Calculated properties

Crystal; Symmetry; Case; Theory; Remark; Result; experiment
W3Fe5; P4/mmm; at 1.5 GPa; EAM (force field); -; lowest optical phonon at the zone centre (negative if imaginary) 76.79 cm⁻¹; -
Zr2N2Te; P63/mmc; +2% biaxial strain in the (0001) plane; LDA; -; calculated band gap 0.00 eV; -
CuAg; Pmmn; -; mBEEF; -; calculated band gap 0.00 eV; -
La2AgIn3; P3m1, trigonal; at 1.5 GPa; GGA-PBEsol; -; volume 26.0 Å³/atom; -
YVS4; I4_1/amd, tetragonal; -; r²SCAN; -; hole mass (harmonic mean over directions) 1.165 m_e; -
CaLaIn4; Imm2, orthorhombic; -2% uniaxial strain along [100]; r²SCAN; without LO-TO splitting; highest zone-center phonon 160 cm-1; -
ZrTi2AgN; P4/mmm, tetragonal; -; HSE06; -; calculated band gap 0.00 eV; -
A15 V3Rh; -; -; WC; -; volume 13.3 Å³/atom; volume 13.54 Å³/atom (diffraction)
Zn5SSe3Te; R3m, rhombohedral; -; r²SCAN; -; volume 23.2 Å³/atom; -
MgHg2MnTe4; P-4m2, tetragonal; -; HSE06; not the ground state; volume 34.2 Å³/atom; -
Ag2Al; I4/mmm, tetragonal; -; r²SCAN; without LO-TO splitting; highest zone-center phonon 212 cm-1; -
ordered Ba0.8Ca0.2Se; R-3m, rhombohedral; -; optB88-vdW; -; volume 34.9 Å³/atom; -
ordered In0.5Al0.5P; R3m, rhombohedral; +1% biaxial strain in the (11-20) plane; r²SCAN; -; volume 23.4 Å³/atom; -
NaLaTe2; R-3m; -; PET-MAD-S 1.6 (machine-learned potential); -; formation energy -1.69 eV/atom; -
Ba2AuN; R-3m, rhombohedral; -; HSE06; -; "lattice constant a 4.066 Å; lattice constant c 23.98 Å; density 7.048 g/cm³; mean distance to the nearest neighbour 2.940 Å"; -
NaSnP; P3m1, trigonal; -; HSE06; -; calculated smallest direct gap 1.861 eV; -
Cu2IrAg; P4/mmm; -; GGA-PBEsol; -; calculated band gap 0.00 eV; -
CaAg2Ga4; I4/mmm, tetragonal; -; r²SCAN+SOC; -; density of states within about 0.2 eV of the Fermi level 0.425 states/eV per atom; -
Ti2AgAl8; P4/mmm, tetragonal; -; SevenNet-0 (machine-learned potential); -; "elastic constant C44 19.88 GPa; Poisson's ratio (Hill average) 0.397; longitudinal speed of sound in a polycrystal 5.331 km/s; transverse speed of sound in a polycrystal 2.205 km/s; elastic Debye temperature 291.1 K"; -
Hg2Zn3S2Te3; Imm2, orthorhombic; +2% uniaxial strain along [100]; HSE06; -; "calculated smallest direct gap 0.806 eV; energy relative to the unstrained cell 2.019 meV/atom; uniaxial stress, positive in tension 1.168 GPa"; -
Mg2CuInS4; I-42m, tetragonal; -; r²SCAN; -; volume 21.9 Å³/atom; -
Cs2Ac2SeS3; Pm, monoclinic; -; GGA-PBEsol; -; volume 34.7 Å³/atom; -
SbNbO4; Cmc21; -0.8% biaxial strain in the (001) plane; HSE06; -; "lattice constant a 3.882 Å; lattice constant b 14.59 Å; lattice constant c 5.872 Å; density 5.567 g/cm³; mean distance to the nearest neighbour 1.935 Å; shortest distance from Sb to its first shell of neighbours 1.992 Å"; unstrained SbNbO4 (stibiocolumbite, Pna21): density 5.728 g/cm³ (calculated from X-ray cell)
B4PAsSb2; Amm2, orthorhombic; +0.75% biaxial strain in the (010) plane; vdW-DF3-opt2; -; volume 15.5 Å³/atom; -
Cu2HgSnSe3Te; Cm; -; PET-OMAD-S (machine-learned potential); -; "shear modulus (Hill average) 18.50 GPa; Young's modulus (Hill average) 50.05 GPa; Poisson's ratio (Hill average) 0.352; longitudinal speed of sound in a polycrystal 3.501 km/s; transverse speed of sound in a polycrystal 1.671 km/s; elastic Debye temperature 190.3 K"; -
Sc2S2Te; Immm, orthorhombic; -; HSE06; -; calculated smallest direct gap 2.148 eV; -
MnCo5Pt2; I4/mmm, tetragonal; -; r²SCAN; -; formation energy -0.18 eV/atom; -
Ag (metallic silver); -; +1.6% uniaxial strain along [111], other dimensions held; WC; -; "density of states within about 0.2 eV of the Fermi level 0.273 states/eV per atom; mean Fermi velocity 13.95 10⁵ m/s; Drude plasma energy (mean over directions) 8.990 eV; Drude plasma energy (in the basal plane) 9.007 eV; Drude plasma energy (along c) 8.958 eV; resistivity times mean free path, ρλ (mean over directions) 8.638 10⁻¹⁶ Ω m²"; unstrained Ag (Fm-3m): plasma energy 9 eV (approximate, Drude plasma energy), plasma energy 9.02 eV (Drude fit to optical data), plasma energy 9.2 eV (Drude plasma energy)
Na2Ga2OSe3; C2, monoclinic; +0.5% uniaxial strain along [010]; HISS+SOC; -; calculated smallest direct gap 3.439 eV; -
NaICl2; P63/mmc; -; DD-r²SCANH; -; calculated band gap 3.83 eV; -
TiSi2C3; P3m1; -; MS0; doubtful; hole mass (harmonic mean over directions) 0.827 m_e; -
In4P2NSb; Pmm2, orthorhombic; -; GGA-PBEsol; -; "shear modulus (Hill average) 28.42 GPa; Young's modulus (Hill average) 74.57 GPa; highest zone-centre vibration of the computed cell 478.2 cm⁻¹; energy of mixing from In4N3Sb and In4P3Sb in the Pmm2 structure 31.05 meV/atom; Poisson's ratio (Hill average) 0.312; Vickers hardness (empirical estimate) 4.291 GPa"; -